According to HSE03, As_C in B3 titanium monocarbide (1 in 16) has a computed largest energy gap near the Fermi level of 0.671 eV and a computed energy gap between occupied and unoccupied states of 0.000 eV.
According to MACE-MPA-0 (machine-learned potential), the Pt3Au2Cu (100) surface (C2/m, no. 12) (4.2 Å film) has a surface energy γ of 1.45 J/m^2.
According to LDA, a freestanding sheet of SnGeSSe (Pm, no. 6) (1 layer) has a computed E_g of 1.25 eV.
At the PET-MAD-S 1.6+D3(BJ) (machine-learned potential) level, Ge3Si3N8 (C2, no. 5) shows a volume per atom of 10.3 Å^3/atom.
According to PET-OMat-S (machine-learned potential), VNiSi (F-43m) (remark: without LO-TO splitting) has an ω_max(Γ) of 334 cm⁻¹.
According to PBEsol, the face-centered cubic cesium (110) surface (10.7 Å film) has a computed E_g of 0.00 eV. Experimentally, bulk Cs (phase not stated) has a band gap of 0 eV (metallic, no gap).
At the PBE level, the InAl2P3 (100) surface (Cmc2_1, no. 36) (12.0 Å film) shows an ionization energy of 5.72 eV.
According to PBEsol, Bi substituting for Si in SiC (R3m) (under +2% of biaxial strain in the (111) plane, 1 in 16) (remark: doubtful) has a total magnetization of the cell of 0.201 Bohr magnetons and a maximum site-projected spin moment of 0.005 Bohr magnetons.
At the PET-OMat-S (machine-learned potential) level, V_Ge^0 (site 4 of 4) in SnSi3Ge4 (R3m, no. 160) (32-atom cell, from the pure elements) shows a defect formation enthalpy ΔH_f of 0.94 eV.
According to PBE, C_i^0 in TaMoN2 (P-3m1, no. 164) (36-atom cell) has a largest displacement of a host atom of 0.883 Å.
According to PBE+D3(BJ), a sheet of BiSb3Se2Te4 (Cm) (2 layers) has a CBM depth below vacuum of 4.44 eV.
At the revPBE level, a sheet of Sn2GeBi3Sb3Se12 (remark: doubtful) shows a CBM depth below vacuum of 5.27 eV.
At the rev-vdW-DF2 level, a sheet of Hf3ZrSe6S2 shows an ionization energy of 5.91 eV.
According to PBEsol, ScInAlGaO6 (R3, no. 146) has an elastic constant C33 of 245.4 GPa, an elastic constant C44 of 79.75 GPa, a frequency of the highest optical mode at Γ in the computed cell of 656.4 cm⁻¹, an energy relative to the composition-weighted average of ScInAl2O6 and ScInGa2O6 in their R3 forms of 6.579 meV/atom, a Hill-averaged Poisson ratio of 0.299 and a longitudinal wave velocity of the polycrystalline aggregate of 7.285 km/s.
At the WC level, the zirconium titanate (001) surface (P2/c, no. 13) (5.1 Å film) shows a computed E_g of 2.59 eV. Experiment gives bulk ZrTiO4 (alloy, Pbcn) a band gap of 3.65 eV (diffuse reflectance at room temperature).
According to PBE, a (001)-oriented slab of Ag2CuAl2 (about 9 Å thick ({110} on the underlying tetragonal axes), with Au for the outermost Ag) has an average nearest-neighbor distance of 2.571 Å, a thickness between the outermost atoms of 7.476 Å and a distance from a substituent to the closest unsubstituted atom of the slab of 2.553 Å.
According to PBE, the BaCu (10-10) surface (P6_3/mmc, no. 194) (3.9 Å film) has a surface energy γ of 0.58 J/m^2.
At the PBE level, the YSc2N3 (001) surface (Immm, no. 71) (19.5 Å film) (remark: doubtful: it includes the strain energy of another functional's geometry) shows a surface energy γ of 2.83 J/m^2.
At the PBEsol level, RuCoAl2 (P4/mmm, no. 123) shows a cell length a of 2.912 Å, a unit-cell parameter c of 5.795 Å, a ρ of 7.229 g cm⁻³, an average nearest-neighbor distance of 2.505 Å and a shortest interatomic distance d_min of 2.491 Å.
At the PW91 level, F substituting for O (site 2 of 2) in KIr4O8 (I4/m) (6.25% F) shows a N(E) within ~0.4 eV of E_F of 0.474 states/eV per atom.
At the PBEsol level, Cd2NF (R-3m, no. 166) shows a N(E) within ~0.2 eV of E_F of 0.158 states/eV per atom and a mean Fermi speed of 2.292 10⁵ m/s.
At the PET-OMat-S (machine-learned potential) level, FeNi3Si2 (Amm2) shows a bulk elastic modulus of 176 GPa.
At the PBE level, a (10-10) film of Ru (about 9 Å thick) shows a N(E) within ~0.2 eV of E_F of 1.249 states/eV per atom.
At the MACE-MPA-0 (machine-learned potential) level, lanthanum orthoferrite (Pm-3m, no. 221) shows a volume per atom of 12.3 Å^3/atom. Experimentally, LaFeO3 (Pnma) has a volume of 12.14 Å³/atom (275 K, diffraction).
According to HSE06, a freestanding sheet of niobium dioxide has a computed E_g of 0.00 eV.
According to PET-OMAD-S (machine-learned potential), AgMg2 (P63/mmc) has a volume per atom of 20.2 Å^3/atom.
At the SevenNet-0 (machine-learned potential) level, the (100) surface of LaRhSi3 (I4mm) (8.6 Å film) shows a surface energy γ of 0.94 J/m^2.
At the EAM (force field) level, the Mg2Ag5 (001) surface (C2/m, no. 12) (13.2 Å film) shows a surface energy γ of 0.91 J/m^2.
At the PBEsol level, a (110)-oriented slab of tantalum monocarbide (about 8 Å thick, with Ti for the outermost Ta) shows a N(E) within ~0.2 eV of E_F of 0.354 states/eV per atom.
According to r2SCAN, a (11-20) film of CdZn3S4 (about 8 Å thick (on the ordered crystal's own axes)) has a computed E_g of 2.77 eV.
According to optB88-vdW, a freestanding sheet of WMoTe4 (Pmn2_1, no. 31) (1 layer) has a N(E) within ~0.2 eV of E_F of 0.189 states/eV per atom.
At the MACE-MPA-0 (machine-learned potential) level, Cd2Zn4Se3Te3 (P3m1, no. 156) shows a G_Hill of 18.15 GPa, a VRH Young's modulus of 48.00 GPa, an elastic constant C11 of 70.63 GPa, an elastic constant C12 of 36.15 GPa, an elastic constant C13 of 26.50 GPa and an elastic constant C33 of 85.37 GPa.